## SnO2 (tin oxide) in I-4, #82
GGA-PBE results
mass per unit volume: 3.462 g cm⁻³
mean nearest-neighbour distance: 1.964 Å
lattice parameter along the a axis: 9.989 Å
lattice constant c: 5.796 Å
avg. NN distance at the Sn site (4 neighbors): 1.965 Å
experimental value: SnO2 (cassiterite, P42/mnm): density 6.95 g/cm³ (single crystal)

## TaWS3Se in P3m1
rev-vdW-DF2 results
mass per unit volume: 7.755 g cm⁻³
mean nearest-neighbour distance: 2.467 Å
lattice parameter along the a axis: 3.279 Å
lattice constant c: 12.42 Å
avg. NN distance at the Ta site (6 neighbors): 2.467 Å

## BeO in F-43m
GGA-PBE results
mass per unit volume: 2.978 g cm⁻³
mean nearest-neighbour distance: 1.655 Å
lattice parameter along the a axis: 3.821 Å
avg. NN distance at the O site (4 neighbors): 1.655 Å
experimental value: BeO (wurtzite, P63mc): density 3.025 g/cm³ (single crystal)

## zinc-blende GaAs in F-43m, -1% biaxial strain in the (001) plane
GGA-PBE results
mass per unit volume: 5.064 g cm⁻³
mean nearest-neighbour distance: 2.488 Å
distance from gallium to the closest atom in its first coordination shell: 2.488 Å
first-shell Ga bond distance (max.): 2.488 Å
relative change in the (001) interplanar spacing: 0.870 %
experimental value: unstrained GaAs (zincblende, F-43m): density 5.32 g/cm³ (300 K)

## chalcopyrite CuGaTe2
GGA-PBEsol results
mass per unit volume: 6.027 g cm⁻³
mean nearest-neighbour distance: 2.566 Å
lattice parameter along the a axis: 5.984 Å
lattice constant c: 11.95 Å
avg. NN distance at the Ga site (4 neighbors): 2.642 Å
experimental value: density 5.99 g/cm³ (chalcopyrite), a = 6.012 Å (chalcopyrite, 298 K)

## WP in P63/mmc
GGA-PBEsol results
mass per unit volume: 12.54 g cm⁻³
mean nearest-neighbour distance: 2.448 Å
lattice parameter along the a axis: 3.197 Å
lattice constant c: 6.431 Å
shortest W–X distance (X any atom): 2.448 Å
experimental value: WP (Pnma): density 12.365 g/cm³ (X-ray)

## In3SbAs2 in Imm2
GGA-PBEsol results
mass per unit volume: 5.635 g cm⁻³
mean nearest-neighbour distance: 2.665 Å
lattice parameter along the a axis: 4.411 Å
unit cell dimension b: 13.23 Å
lattice constant c: 6.223 Å
avg. NN distance at the Sb site (4 neighbors): 2.802 Å

## In2Ga4ScAlS12 in P1, #1
GGA-PBEsol results
mass per unit volume: 3.950 g cm⁻³
mean nearest-neighbour distance: 2.361 Å
lattice parameter along the a axis: 7.415 Å
unit cell dimension b: 8.069 Å
lattice constant c: 8.074 Å
average distance from the S site to its first coordination shell: 2.446 Å

## LaFeO3 (lanthanum iron oxide) in P3m1, #156
GGA-PBE results
mass per unit volume: 5.621 g cm⁻³
mean nearest-neighbour distance: 2.094 Å
lattice parameter along the a axis: 3.694 Å
avg. NN distance at the Fe site (4 neighbors): 2.062 Å
experimental value: LaFeO3 (orthorhombic perovskite, Pbnm setting, Pnma): density 6.656 g/cm³ (X-ray density)

## La2YTaO7 (lanthanum yttrium tantalum oxide) in Cmmm, #65
r²SCAN results
mass per unit volume: 6.764 g cm⁻³
mean nearest-neighbour distance: 2.151 Å
lattice parameter along the a axis: 7.506 Å
unit cell dimension b: 11.02 Å
lattice constant c: 3.917 Å
avg. NN distance at the Y site (8 neighbors): 2.512 Å

## NaCuCl2 in P4/mmm
GGA-PBE results
mass per unit volume: 3.348 g cm⁻³
mean nearest-neighbour distance: 2.681 Å
lattice parameter along the a axis: 3.817 Å
lattice constant c: 5.361 Å
avg. NN distance at the Na site (6 neighbors): 2.693 Å

## Zn4SeO7 in F-43m
LDA results
mass per unit volume: 5.199 g cm⁻³
mean nearest-neighbour distance: 1.847 Å
lattice parameter along the a axis: 8.331 Å
avg. NN distance at the Se site (6 neighbors): 1.855 Å

## ordered Na0.5K0.5NbO3 in R3, #146
GGA-PBEsol results
mass per unit volume: 4.542 g cm⁻³
mean nearest-neighbour distance: 2.050 Å
lattice parameter along the a axis: 5.613 Å
lattice constant c: 13.82 Å
avg. NN distance at the K site (6 neighbors): 2.742 Å
experimental value: Na0.5K0.5NbO3 (alloy, Amm2): density 4.46 g/cm³ (hot-pressed, dense ceramic)

## Ni2GeO4 in Fd-3m, #227, -0.8% (001) biaxial strain
GGA-PBEsol results
mass per unit volume: 6.169 g cm⁻³
mean nearest-neighbour distance: 1.860 Å
distance from germanium to the closest atom in its first coordination shell: 1.793 Å
first-shell Ge bond distance (max.): 1.793 Å
relative change in the (001) interplanar spacing: 0.831 %

## VSnS4 (vanadium tin sulfide) in Imma, #74
GGA-PBE results
mass per unit volume: 3.738 g cm⁻³
mean nearest-neighbour distance: 2.424 Å
lattice parameter along the a axis: 6.643 Å
unit cell dimension b: 7.659 Å
lattice constant c: 10.40 Å
avg. NN distance at the V site (6 neighbors): 2.387 Å

## ordered Ta0.5Nb0.5B in P21/m, #11, P21/m ordering, 60% unlike pairs
GGA-PBEsol results
mass per unit volume: 11.01 g cm⁻³
mean nearest-neighbour distance: 2.135 Å

## NiS in R-3m
GGA-PBE results
mass per unit volume: 5.659 g cm⁻³
mean nearest-neighbour distance: 2.370 Å
lattice parameter along the a axis: 3.350 Å
lattice constant c: 8.221 Å
avg. NN distance at the Ni site (6 neighbors): 2.370 Å
experimental value: NiS (phase not stated): density 5.5 g/cm³ (298 K, hexagonal)

## Li2MnO3 (lithium manganese oxide) in C2/m, #12
GGA-PBEsol results
remark: not the ground state
mass per unit volume: 2.806 g cm⁻³
mean nearest-neighbour distance: 1.790 Å
lattice parameter along the a axis: 9.516 Å
unit cell dimension b: 5.561 Å
lattice constant c: 5.452 Å
β (conventional cell): 106.6 °
experimental value: Li2MnO3 (monoclinic, C2/m): density 3.9 g/cm³

## ordered Mg0.5Zn0.5In2O4 in F-43m, #216, -2% (001) biaxial strain
GGA-PBE results
mass per unit volume: 6.178 g cm⁻³
mean nearest-neighbour distance: 2.079 Å
distance from magnesium to the closest atom in its first coordination shell: 2.034 Å
first-shell Mg bond distance (max.): 2.034 Å
relative change in the (001) interplanar spacing: 2.137 %

## HfNbO4 (hafnium niobium oxide) in P21/c, #14
GGA-PBE results
mass per unit volume: 7.500 g cm⁻³
mean nearest-neighbour distance: 2.058 Å
lattice parameter along the a axis: 5.766 Å
unit cell dimension b: 4.847 Å
lattice constant c: 5.821 Å
β (conventional cell): 114.1 °

## MgCuSe2 (magnesium copper selenide) in P4mm, #99
rev-vdW-DF2 results
mass per unit volume: 4.409 g cm⁻³
mean nearest-neighbour distance: 2.518 Å
lattice parameter along the a axis: 4.914 Å
lattice constant c: 11.50 Å
avg. NN distance at the Se site (4 neighbors): 2.548 Å

## Mg4ZnO5 in Immm
LDA results
mass per unit volume: 4.433 g cm⁻³
mean nearest-neighbour distance: 2.078 Å
lattice parameter along the a axis: 2.954 Å
unit cell dimension b: 4.172 Å
lattice constant c: 14.75 Å
avg. NN distance at the Zn site (6 neighbors): 2.103 Å

## L12 VRh3, uniaxial strain ε = +2.4% along [001]
GGA-PBEsol results
mass per unit volume: 11.08 g cm⁻³
mean nearest-neighbour distance: 2.644 Å
distance from vanadium to the closest atom in its first coordination shell: 2.644 Å
first-shell V bond distance (max.): 2.686 Å
strain averaged over the two transverse directions: -0.678 %

## BaTiS3 (barium titanium sulfide) in P63/mmc, #194
GGA-PBEsol results
mass per unit volume: 4.281 g cm⁻³
mean nearest-neighbour distance: 2.591 Å
lattice parameter along the a axis: 6.637 Å
lattice constant c: 5.722 Å
avg. NN distance at the Ti site (6 neighbors): 2.410 Å
experimental value: a = 6.756, c = 5.798 Å (diffraction)